crystal; space group; system; functional; remark; volume [Å³ per atom]; experimental value
ordered W₀.₄Mo₀.₆; C2/m; -; PET-OMAD-S (machine-learned potential); -; 15; -
defect chalcopyrite cadmium gallium selenide; -; under biaxial strain of -0.5% in the (001) plane; SevenNet-l3i5 (machine-learned potential); -; 27; unstrained CdGa2Se4 (I-4): volume = 25.28 Å³/atom (diffraction)
HfO2; P42/nmc; -; r²SCAN+SOC; -; 11; HfO2 (P21/c): volume = 11.53 Å³/atom (diffraction)
HfRu5N6; P-6m2; -; MACE-MPA-0 (machine-learned potential); doubtful: it relaxed to a cell whose proportions differ from the given one's by over 8%; 13; -
CoAgCu₂; P4/mmm; under 2.5 GPa; DFT-LDA; -; 12; -
Pb2ZrTiO6; Pmm2; +1% biaxial strain in the (010) plane; r2SCAN meta-GGA; -; 14; -
AgZn; R3̄m; -; r2SCAN meta-GGA; -; 16; AgZn (Pm-3m): volume = 15.72 Å³/atom (diffraction)
ordered Mg₀.₂₅Zn₀.₇₅O; Amm2; -; SevenNet-l3i5 (machine-learned potential); -; 13; -
CdSiMoO₆; P312; -; BLYP; -; 12; -
ordered MoS₀.₇₅Se₁.₂₅; P3m1; ordered P3m1 structure with 10% unlike-atom pairs; GFN1-xTB (tight binding); doubtful: it relaxed to a cell whose proportions differ from the given one's by over 8%; 19; -
C36 TiCo₂; P6₃/mmc; +1% [0001] uniaxial strain; MEAM (force field); -; 12; unstrained TiCo2 (Fd-3m): volume = 12.55 Å³/atom (diffraction)
W₂MoO₉; P3̄m1; under biaxial strain of +2.4% in the (0001) plane; MACE-MPA-0 (machine-learned potential); -; 15; -
germanium monosulfide (GeS); F4̄3m; -; DFT-LDA; -; 26; GeS (Pnma): volume = 20.54 Å³/atom (diffraction)
zinc-blende Si₀.₅Ge₀.₅; -; -; SCAN; -; 21; -
Hf₂WTi₂C₅; R3m; +1.5% [11̄00] uniaxial strain; DFT (PBEsol); -; 11; -
CoNiSi₄; P4/mmm; -1.5% [001] uniaxial strain; PET-MAD-S 1.6 (machine-learned potential); -; 13; -
YCu₄Al₈; I4/mmm; -; DFT (PBE); -; 15; -
hexagonal close-packed tungsten; -; -; PET-OMat-S (machine-learned potential); -; 17; W (Im-3m): volume = 15.85 Å³/atom (diffraction)
In₂AlSb₂As; P3m1; under biaxial strain of +2.4% in the (0001) plane; r2SCAN meta-GGA; -; 32; -
tungsten trisulphide (WS₃); P4/nmm; under 1 GPa; DFT-LDA; -; 26; -
TaNbC; P3m1; -; DFT (PBE); -; 14; -
sodium zinc orthosilicate (Na₂ZnSiO₄); C222₁; -; DFT (PBEsol); -; 13; Na2ZnSiO4 (Pc): volume = 12.51 Å³/atom (diffraction)
Tl₂PbSnI₆; P4/mmm; -; DFT (PBE); -; 50; -
K₃Cl₂Br; P3m1; -; DFT (PBE); -; 34; -